Simulation summary

triclinic GaPOSe3 (space group P1, no. 1) was studied in r2SCAN+D3(BJ) (remark: doubtful), where its effective mass of electrons equals 0.93 mₑ. Within HSE06, quaternary Heusler MnCoNiSn (space group F-43m) (+0.5% biaxial strain in the (001) plane) is found to have a net spin moment of 1.52 μB per atom. Experimentally, unstrained MnCoNiSn (F-43m) has a saturation moment per atom of 1.2 μB (5 K, magnetisation isotherm to 50 kOe). Within PBEsol, hexagonal Ga2Sr (space group P6/mmm, no. 191) (on the lattice of LaGa2) is found to have a basal-plane ρλ of 17.39 10⁻¹⁶ Ω m² and an out-of-plane (c-axis) ρλ product of 17.44 10⁻¹⁶ Ω m². Within PBEsol, Ti10CdIn (space group C2/m) (remark: without LO-TO splitting) is found to have a highest optical phonon frequency at Γ of 256 1/cm. tetragonal Ru2MoSi (space group P4/mmm, no. 123) was studied in PET-OMat-S (machine-learned potential), where its cell volume per atom equals 13.7 Å^3/atom. orthorhombic SnO (space group Pca21, no. 29) was studied in rVV10, where its min. optical phonon freq. at Γ (imag. as negative) equals 74.74 1/cm. Within r2SCAN+D3(BJ), SnPtS2Se2 (space group C2/m) (+1.6% uniaxial strain along [001], other dimensions held) (remark: without LO-TO splitting) is found to have a highest optical phonon frequency at Γ of 322 1/cm. Within SevenNet-l3i5 (machine-learned potential), PbGe2Si5 (space group R3m) is found to have a stiffness matrix element C44 of 25.35 GPa, a Hill-averaged Poisson ratio of 0.304, a speed of sound (longitudinal, polycrystalline) of 4.853 km/s, an aggregate shear-wave velocity VS of 2.573 km/s and a Debye temperature (elastic) of 297.3 K. rhombohedral AuNi4 (space group R-3m, no. 166) was studied in HSE06 (remark: doubtful: the cell isn't fully relaxed), where its computed bandgap equals 0.00 eV. orthorhombic Ga2InBP3Sb (space group Amm2, no. 38) was studied in PBEsol, where its effective mass of electrons equals 0.26 mₑ. Cd2STe (space group Cm) was studied in HSE06, where its computed bandgap equals 0.00 eV. Within HSE06, beta-MoB2 (space group R-3m, no. 166) is found to have a computed bandgap of 0.00 eV. Experimentally, MoB2 (hexagonal, P6/mmm) has a band gap of 0 eV (metallic, no gap).